Simulation summary

| compound | space group | case | method | remark | result | experimental value |
|---|---|---|---|---|---|---|
| BrClCu$_{2}$ | Pmc2$_{1}$ | (0 1 0) facet, slab thickness = 13.2 Å | DFT-PBEsol | - | ionization potential 5.21 eV | - |
| MoS$_{2}$Se$_{2}$W | Pm | - | PBE+D3(BJ) | - | calculated band gap E$_{g}$ 0.80 eV | MoS2Se2W (alloy, P63/mmc): optical gap = 1.74 eV (nanostructure, UV-Vis absorbance) |
| HfZrGe2O8 | I-4 | Bi substituting for Ge (site 2 of 2), 1 in 4 | DFT-PBEsol | - | total magnetization of the cell 0.912 μ_B; largest atomic spin magnetic moment 0.177 μ_B | - |
| Ge$_{2}$NiPd | Pmn2$_{1}$ | (1 0 0) facet, slab thickness = 3.6 Å | DFT-PBEsol | - | work function 4.78 eV | - |
| NaSbO2 | C2/c | (001) surface, 8.7 Å film | DFT-PBEsol | - | γ$_{surf}$ 0.45 J/m2 | - |
| Co2C | Pnnm | (100) surface, 6.5 Å film | DFT (r2SCAN) | - | N(E) within ~0.2 eV of E$_{F}$ 0.666 states/eV per atom; spin polarization around the Fermi energy -60.65 %; largest atomic spin magnetic moment 1.313 μ_B | - |
| rock-salt BaTe | Fm-3m | (110) surface, 19.7 Å film | DFT-PBEsol | - | ionization potential 3.97 eV | BaTe (cubic, Fm-3m): ionisation energy = 4.8 eV (298 K, photoelectric threshold) |
| Ti2ZrSe4Te2 | C2/m | - | DFT (LDA) | doubtful: it includes the strain energy of another functional's geometry | formation enthalpy -1.05 eV atom⁻¹ | - |
| IPPt | P3m1 | ultrathin sheet, thickness of 4 layers | DFT (LDA) | doubtful | work function 4.39 eV | - |
| O$_{2}$SZn$_{3}$ | Cmc2$_{1}$ | (1 1 0) facet, slab thickness = 15.3 Å | rev-vdW-DF2 | - | calculated band gap E$_{g}$ 1.59 eV | - |
| CNNbTa | R3m | W at the Nb position (WNb), 1 out of 7 | DFT-PBEsol | - | unit-cell parameter a 3.125 Å; unit-cell parameter c 15.33 Å; mean dopant-site bond length (CN = 6) 2.211 Å; volume change per atom -0.301 % | - |
| HfWC | P3m1 | (11-20) surface, 7.8 Å film | DFT-PBE | - | average nearest-neighbor distance 2.115 Å; film thickness measured between the outermost atomic centers 6.332 Å; min. internuclear distance 2.005 Å | - |